Calculated properties

We ran SCC-DFTB (tight binding) on lonsdaleite (C) (P6₃/mmc, No. 194) ((0001) biaxial strain, ε = -1%) and found that its hole conductivity effective mass (directional harmonic mean) is 0.565 m_0, its strain energy Es is 5.529 meV per atom and its average in-plane stress (σxx + σyy)/2 (tensile > 0) is -16.12 GPa. When unstrained C (diamond, Fd-3m) is measured, the hole mass is 0.75 m_e (300 K, density-of-states). We ran r²SCAN on Pd4Ni3 (R-3m) (spins alternating (11-20) planes) (remark: doubtful: it includes the strain energy of another functional's geometry) and found that its relative energy E_rel (FM-initialized state taken as zero) is 86.15 meV per Ni atom. When NiFe (R3̄m, No. 166) ((0001) biaxial strain, ε = +0.5%) is calculated with r²SCAN, the total magnetic moment per atom is 1.74 Bohr magnetons per atom. In experiments on unstrained NiFe (alloy, Fm-3m), the saturation moment per atom is 1.64 μB (magnetic induction). When KSnClI2 (P4/mmm) (at 4 GPa) is calculated with PBEsol+D3(BJ), the volume per atom is 34.2 Å³/atom. When La (Im-3m) is calculated with rSCAN, the volume per atom is 38.4 Å³/atom. Measurements on La (Fm-3m) find a volume of 37.30 Å³/atom (diffraction). When Ge₃Si₁₃ (Cm, No. 8) is calculated with GFN1-xTB (tight binding), the volume per atom is 22.4 Å³/atom. We ran PET-OMAD-S (machine-learned potential) on Hg-1223 (HgBa₂Ca₂Cu₃O₈) ((001) biaxial strain, ε = +1%) and found that its strain energy Es is 2.435 meV per atom and its average in-plane stress (σxx + σyy)/2 (tensile > 0) is 2.615 GPa. When EuCu₉Zn₂ (P6₃/mmc, No. 194) is calculated with PBE+U, the heat of formation is -0.03 eV atom⁻¹. When WVSe₃Te (P3m1, No. 156) is calculated with rev-vdW-DF2, the calculated E_gap is 0.00 eV. We ran PBE+D3(BJ) on BiNbC₂ (P6₃mc, No. 186) (under an applied pressure of 0.5 GPa) (remark: doubtful: the gap is so narrow that the bands may be inverted) and found that its hole conductivity effective mass (directional harmonic mean) is 0.331 m_0. When rock salt TaC (Fm3̄m, No. 225) is calculated with r²SCAN, the density of states N(E) averaged over approximately EF ± 0.2 eV is 0.309 states/eV per atom and the ⟨vF⟩ is 9.877 10⁵ m/s. When GaAlO₃ (Cm, No. 8) (+2% biaxial strain parallel to (001), zero out-of-plane strain) is calculated with MACE-MPA-0 (machine-learned potential), the strain energy Es is 10.03 meV per atom and the average in-plane stress (σxx + σyy)/2 (tensile > 0) is 7.511 GPa. We ran GLLB-SC on GaAl₂As₃ (Imm2, No. 44) (under an applied pressure of 3 GPa) and found that its calculated Eg (direct) is 2.686 eV. We ran PET-OMat-S (machine-learned potential) on ZrHf₂C₂Si (P3m1, No. 156) ((0001) biaxial strain, ε = -1.2%) and found that its strain energy Es is 4.866 meV per atom and its average in-plane stress (σxx + σyy)/2 (tensile > 0) is -4.439 GPa. We ran LDA on cubic ScB₁₂ and found that its density of states N(E) averaged over approximately EF ± 0.4 eV is 0.080 states/eV per atom. We ran PBE on B-type Y₂O₃ and found that its volume per atom is 14.0 Å³/atom. Experimentally, Y2O3 (Ia-3) has a volume of 15.07 Å³/atom (298 K, diffraction). We ran PBE on Pd2Si (I4/mmm) and found that its volume per atom is 15.7 Å³/atom. When Pd2Si (P-62m) is measured, the volume is 13.94 Å³/atom (diffraction). We ran PBE on CoH₃ (R3̄c, No. 167) and found that its density of states N(E) averaged over approximately EF ± 0.4 eV is 0.233 states/eV per atom. When Lu₂Ge₂O₅ (P3̄m1, No. 164) (under an applied pressure of 3 GPa) is calculated with PBE (remark: doubtful), the volume per atom is 13.9 Å³/atom. When TaPt₂S₆ (C2/m, No. 12) (lattice fixed to that of TaPt₂Se₆) is calculated with rev-vdW-DF2, the density of states N(E) averaged over approximately EF ± 0.2 eV is 0.541 states/eV per atom. We ran r²SCAN on Pt and found that its incompressibility is 274 GPa. Measurements on it find a bulk modulus of 279 GPa. We ran PBE+D3 on In2SeS (P-6m2) (-0.8% biaxial strain in the (0001) plane) and found that its effective mass of electrons is 0.11 m_0. When a two-dimensional (2D) nanosheet of MoTe₂ is calculated with PET-OMAD-S (machine-learned potential), the in-plane ⟨Y2D⟩ is 87.73 N/m. When PbGe4S5 (I4/mmm) is calculated with LDA, the volume per atom is 20.0 Å³/atom.